PtHfGe [P31m, No. 157], point defect Pd(Pt), sublattice concentration 1/9 by PBEsol => near-Fermi-level density of states (DOS, window half-width ≈ 0.4 eV) 0.405 states/eV per atom
Ir3Zn [P-6m2], (11-20) surface, 5.4 Å film by r2SCAN (remark: doubtful: it includes the strain energy of another functional's geometry) => specific surface energy 2.67 J/m²
calcite-type NiCO3 by HSE06 (remark: not the ground state) => theoretical maximum bandgap in the neighbourhood of the Fermi energy 4.790 eV, theoretical gap between the highest occupied and lowest unoccupied levels 4.790 eV, largest local spin magnetic moment μ_spin 1.752 μ_B [experimental value: ordered moment = 1.9 μB (for Ni, at 4.5 K, by neutron diffraction, on a powder)]
ordered Hf0.5Zr0.5NbSi [I4mm, No. 107], point defect Al(Si) (next to 4 Hf, 4 Nb and 1 Zr), sublattice concentration 1/10 by PBEsol => near-Fermi-level density of states (DOS, window half-width ≈ 0.4 eV) 0.517 states/eV per atom
MgTiNb2O8 [C2], neutral Nb vacancy (4-fold site), 24-atom cell, from the pure elements by r²SCAN+D3(BJ)-ATM => energy of formation 16.56 eV
Bi2Ba [I41/amd, No. 141] by MACE-MPA-0 (machine-learned potential) => B0 34 GPa
AuTe2Cl [Cm, No. 8], (010) surface plane, film thickness 4.0 Å by PBEsol (remark: doubtful) => near-Fermi-level density of states (DOS, window half-width ≈ 0.2 eV) 0.053 states/eV per atom
ordered Hf0.5Ti0.5SeTe [P-3m1, No. 164], point defect Se(Te)[0], 54-atom supercell by MS1 => near-Fermi-level density of states (DOS, window half-width ≈ 0.4 eV) 0.403 states/eV per atom
Ba4Sr8MgIn3 [I4mm] by r²SCAN+SOC => near-Fermi-level density of states (DOS, window half-width ≈ 0.4 eV) 0.951 states/eV per atom
Pb4MgSe5 [C2/m, No. 12], (100) surface plane, film thickness 6.1 Å by LDA (remark: doubtful: it includes the strain energy of another functional's geometry) => specific surface energy 0.53 J/m²
AuMg3N [Pm-3m, No. 221], point defect Mg(i)[0], 40-atom supercell by r2SCAN => max. displacement of host atoms 1.156 angstrom
MoNbS2Se2 [Pmm2, No. 25], point defect O(i)[0], 24-atom supercell by optB88-vdW => near-Fermi-level density of states (DOS, window half-width ≈ 0.4 eV) 0.462 states/eV per atom
AlCa2Si, (010)-oriented slab, approximately 11 Å thick, indexed in the unit cell of the ordered structure by PBEsol => near-Fermi-level density of states (DOS, window half-width ≈ 0.2 eV) 0.492 states/eV per atom
SnI2O6F2, nanosheet by HLE16 => E_vac − E_VBM 9.37 eV
Cr3CAs [Cmcm, No. 63], (110) surface plane, film thickness 11.2 Å by PBEsol (remark: not the ground state; doubtful) => vacuum work function 4.13 eV
NiCoGe [Pmc21, No. 26], (100) surface plane, film thickness 9.4 Å by LDA => near-Fermi-level density of states (DOS, window half-width ≈ 0.2 eV) 1.042 states/eV per atom, spin polarization ratio near the Fermi energy -33.47 %, largest local spin magnetic moment μ_spin 1.191 μ_B
MnCuNaSe2 [Cm, No. 8], point defect Br(Se) (next to 1 Cu and 3 Mn), sublattice concentration 1/12 by r²SCAN+rVV10 => total spin moment ms of the cell 1 μ_B, largest local spin magnetic moment μ_spin 4.314 μ_B
ZnAgRbS2 [Cmme, No. 67] by PET-MAD-S 1.6 (machine-learned potential) => ΔHf -0.92 eV atom⁻¹
PbCO2Cl [C2/m, No. 12], point defect P(C), sublattice concentration 1/8 by PBEsol => total spin moment ms of the cell 1 μ_B
ordered Hg0.125Zn0.875Se [Pm, No. 6], point defect v(Se)[0] (site 5 of 8), 32-atom supercell by r2SCAN => mean outward relaxation of the nearest neighbours around the defect -0.228 angstrom, max. displacement of host atoms 1.666 angstrom
Ni3In7 [Im-3m], Mg substituting for In (4-fold site), 1 in 28 by PBEsol => substitutional energy -0.02 eV
HfZr5MnZn5 [Imm2] by r2SCAN => volume 17.9 Å³ per atom
full-Heusler InCo2Cr by PBEsol => cell parameter a 5.885 angstrom [experimental value: a = 6.06 Å (powder diffraction)]
AuCuNi6Hf8 [Cm, No. 8] by HSE12s => theoretical electronic band gap 0.00 eV